Cd4SSe2Te (space group P-4m2, #115) by PBEsol+D3(BJ)-ATM (remark: without LO-TO splitting) → maximum zone-center phonon frequency (no LO-TO splitting) 263 cm⁻¹
NbTiSi (space group P-62m) by PET-OMat-S (machine-learned potential) (remark: without LO-TO splitting) → maximum zone-center phonon frequency (no LO-TO splitting) 460 cm⁻¹
HgCdSTe (space group Pmm2, #25) by PET-MAD-S 1.6 (machine-learned potential) (remark: without LO-TO splitting) → maximum zone-center phonon frequency (no LO-TO splitting) 252 cm⁻¹
1T-PdSe2, pressure: 10 GPa by DFT-PBEsol (remark: without LO-TO splitting) → maximum zone-center phonon frequency (no LO-TO splitting) 247 cm⁻¹; vs expt.: PdSe2 (orthorhombic puckered pentagonal layered, Pbca) at ambient pressure: highest zone-centre phonon 271.5 cm⁻¹ (300 K, Raman)